antifluorite magnesium germanide by WC (remark: without LO-TO splitting) -> top optical phonon 268 cm-1
ordered Ga0.5Al0.5Sb (P2_1/m) by LDA (remark: without LO-TO splitting) -> top optical phonon 328 cm-1
BaSrAgBi (F-43m) by PET-OMat-S (machine-learned potential) (remark: without LO-TO splitting) -> top optical phonon 93 cm-1
rhombohedral bismuth selenide (R-3m) by r2SCAN+D3(BJ) (remark: without LO-TO splitting) -> top optical phonon 184 cm-1; vs experimental value: highest zone-centre phonon 178.2 cm⁻¹ (rhombohedral tetradymite, single crystal, 10 K, Raman scattering)
CuAu-type copper indium sulfide, biaxially strained by +3% in the (110) plane by SevenNet-l3i5+D3(BJ) (machine-learned potential) (remark: without LO-TO splitting) -> top optical phonon 294 cm-1; vs experimental value: unstrained CuInS2 (I-42d): highest zone-centre phonon 328 cm⁻¹ (infrared spectroscopy)
SrMgIn2 (Fm-3m) by MACE-MPA-0 (machine-learned potential) (remark: without LO-TO splitting) -> top optical phonon 136 cm-1
LaAu2Al (R-3m) by HSE06 (remark: without LO-TO splitting) -> top optical phonon 259 cm-1
Rb3K3Hg3Te2Se (Imm2), at 2 GPa by PBEsol (remark: without LO-TO splitting) -> top optical phonon 135 cm-1
TiS (P63/mmc) by vdW-DF2 (remark: without LO-TO splitting) -> top optical phonon 304 cm-1
ZrRu2In (Fm-3m) by PET-OMat-S (machine-learned potential) (remark: without LO-TO splitting) -> top optical phonon 182 cm-1
TaPd2 (Immm) by PET-OMat-S (machine-learned potential) (remark: without LO-TO splitting) -> top optical phonon 198 cm-1
Ag2CdO4 (I4_1/a) by PBEsol (remark: without LO-TO splitting) -> top optical phonon 611 cm-1
ordered Mg0.25Hg0.25Zn0.25Cd0.25Te (Cm), biaxially strained by -1% in the (010) plane by HSE06 (remark: without LO-TO splitting) -> top optical phonon 257 cm-1
Pb2SnS2Se (I4/mmm) by PET-MAD-S 1.6 (machine-learned potential) (remark: without LO-TO splitting) -> top optical phonon 178 cm-1
K5H4F (R-3m), +1.2% shear deformation between [0001] and [11-20] by SevenNet-0 (machine-learned potential) (remark: without LO-TO splitting) -> top optical phonon 684 cm-1
Ba3Cd3SbAs2H3 (R3), at the lattice parameters of Ba3Mg3SbAs2H3 by PBEsol (remark: without LO-TO splitting) -> top optical phonon 1047 cm-1